Computed values

We ran PBEsol on the (110) face of Sc₂HfIn (space group P4/mmm, #123) (4.6 Å film) and found that its work function is 3.76 eV.
When an ultrathin sheet of TaTe₃ (space group P2₁/m, #11) (1 layer) is calculated with LDA, the work function is 4.64 eV.
When the (001) face of Ti₅Mo (space group P-1, #2) (19.8 Å film) is calculated with r2SCAN, the average nearest-neighbor distance is 2.617 angstrom, the film thickness measured between the outermost atomic centers is 17.53 angstrom and the minimum atomic pair distance r_min is 2.534 angstrom.
We ran BEEF-vdW on Cr replacing vanadium (next to 4 Ti and 4 V) in TiV₂Ir (space group F-43m, #216) (1 in 16) and found that its D(E) averaged from about 0.4 eV below to about 0.4 eV above EF is 0.804 states/eV per atom.
We ran HSE06 on neutral antisite vanadium on the Ti sublattice (site 1 of 2) in Ti₃VN₄ (space group Cmmm, #65) (32-atom cell, from the pure elements) (remark: doubtful: it includes the strain energy of another functional's geometry) and found that its defect formation energy is 1.64 eV.
When RhPt₂CuNi₄ (space group I4/mmm, #139) is calculated with HSE06 (remark: doubtful: it includes the strain energy of another functional's geometry), the enthalpy of mixing ΔH_mix from the I4/mmm end members RhPt₂Cu₅ and RhPt₂Ni₅ is 13.22 meV per atom.
We ran r2SCAN on Ga replacing Cd in CdHg₃STe₃ (space group Pmm2, #25) (1 in 4) and found that its unit cell dimension a is 4.497 angstrom, its b-axis lattice constant is 4.590 angstrom, its cell length c is 12.71 angstrom, its average of the 4 shortest interatomic distances from the doping site is 2.508 angstrom and its change in average atomic volume is -0.334 %.
As measured, undoped MgSiP2 (chalcopyrite, I-42d) has a band gap of 2.03 eV. When Ga replacing Si in chalcopyrite MgSiP₂ (space group I-42d, #122) (1 in 16) is calculated with r2SCAN, the calculated maximum gap around the Fermi energy is 1.569 eV and the calculated HOMO-LUMO gap is 0.000 eV.
When Zr replacing Sc (site 2 of 5) in Sc₁₂FeAl₃ (space group P4/mmm, #123) (1 in 24) is calculated with PBEsol, the substitution energy is -0.08 eV.
We ran HSE06 on a neutral As self-interstitial in Al₈P₇As (space group Amm2, #38) (32-atom cell, from the pure elements) (remark: doubtful: it includes the strain energy of another functional's geometry) and found that its defect formation energy is 4.15 eV.
When Y₃RuO₆ (space group R-3, #148) is calculated with HSE06 (remark: doubtful), the calculated maximum gap around the Fermi energy is 2.141 eV.
Measurements on TaCo2Ga (Fm-3m) find a volume of 12.99 Å³/atom (diffraction). When L21 TaCo₂Ga is calculated with PBEsol, the volume per atom is 12.7 Å^3/atom.
When the (11-20) face of LaIrGe (space group P6₃/mmc, #194) (6.4 Å film) is calculated with r2SCAN+SOC, the D(E) averaged from about 0.2 eV below to about 0.2 eV above EF is 0.957 states/eV per atom.
When CdSnAt4 (space group P21/m) is calculated with v2-sregTM, the harmonic mean of the directional hole effective masses is 0.690 mₑ.
We ran MACE-MPA-0 (machine-learned potential) on CrAl2 (space group I41/amd) and found that its volume per atom is 14.5 Å^3/atom.
When the neutral Sn vacancy (next to 5 Se and 1 Te) in Sn₂Ge₃Se₄Te (space group Cm, #8) (30-atom cell, from the pure elements) is calculated with r2SCAN (remark: doubtful: it includes the strain energy of another functional's geometry), the defect formation energy is 0.31 eV.
We ran r2SCAN+rVV10 on the (010) face of Ca₂NiWO₆ (space group P2₁/c, #14) (8.3 Å film) and found that its total magnetic moment per atom is 0.20 μB/atom.
When N substituting for O in CaWO4 (space group I41/amd) (1 in 24) is calculated with r2SCAN (remark: doubtful: differences from other cells or methods may come from unequal k-meshes, smearings or other settings), the highest spin moment of any atom is 0.618 μB.
When CuAg3Bi2O8 (space group P-1) is calculated with HSE03, the calculated band-gap energy is 0.00 eV.
We ran LDA on the (010) surface of Ga2AlP3 (space group Cc) (17.3 Å film) and found that its CBM depth below vacuum is 4.47 eV.
When Ru replacing Nb in monoclinic fergusonite LuNbO₄ (25% Ru) is calculated with r2SCAN (remark: doubtful), the calculated maximum gap around the Fermi energy is 1.017 eV.
When Sb replacing Ge in Hf₄GeC₂Bi (space group P-6m2, #187) (1 in 4) is calculated with r2SCAN, the substitution energy is 0.21 eV.
We ran HSE06 on the (100) surface of Mn2CrGeN (space group I4/mcm) (10.3 Å film) and found that its total magnetic moment per atom is 1.46 μB/atom.
When As substituting for Si in WMn2Si (space group P4/mmm) (1 in 8) is calculated with PBEsol (remark: doubtful), the substitution energy is 1.45 eV.
We ran r2SCAN on Ca₂Zn₄InGa₃ (space group C222, #21) and found that its D(E) averaged from about 0.4 eV below to about 0.4 eV above EF is 0.314 states/eV per atom.
We ran PET-OMat-S (machine-learned potential) on La2Fe3 (space group P-3m1) (remark: doubtful: it relaxed to a cell whose proportions differ from the given one's by over 8%) and found that its softest optical mode frequency at q = 0 (negative if unstable) is 52.96 cm⁻¹.
When V2Nb2C3Si (space group P3m1) is calculated with r2SCAN, the E_f is -0.59 eV atom⁻¹.
When Ti5Cu2Ni (space group I4/mmm) is calculated with r2SCAN+rVV10 (remark: doubtful: the average over energy may be far from the value at the Fermi level itself, and can even change the other way), the D(E) averaged from about 0.4 eV below to about 0.4 eV above EF is 1.466 states/eV per atom.
We ran PBEsol on Ti₆ZnTe₂ (space group P-62m, #189) and found that its D(E) averaged from about 0.2 eV below to about 0.2 eV above EF is 0.847 states/eV per atom, its G_VRH is 52.03 GPa, its Young's modulus E in the Hill approximation is 136.9 GPa, its elastic stiffness c11 is 204.9 GPa, its elastic stiffness c12 is 107.4 GPa and its elastic stiffness c13 is 83.00 GPa.
We ran rVV10 on Mg replacing Sb (next to 3 Se and 3 Te) in Sb₂Se₂Te (space group R3m, #160) (1 in 14) and found that its unit cell dimension a is 4.190 angstrom, its cell length c is 29.38 angstrom, its average of the 6 shortest interatomic distances from the doping site is 2.914 angstrom and its change in average atomic volume is -0.938 %.
We ran HISS on Nb substituting for Zr in ZrNi2Si2 (space group I4/mmm) (1 in 5) and found that its D(E) averaged from about 0.4 eV below to about 0.4 eV above EF is 0.362 states/eV per atom.
We ran MACE-MPA-0 (machine-learned potential) on CuAg₂InTiSe₄ (space group P-42m, #111) (remark: doubtful: the cell and its end members may not have kept one structure) and found that its enthalpy of mixing ΔH_mix from the P-43m end members Ag₃InTiSe₄ and Cu₃InTiSe₄ is -18.82 meV per atom.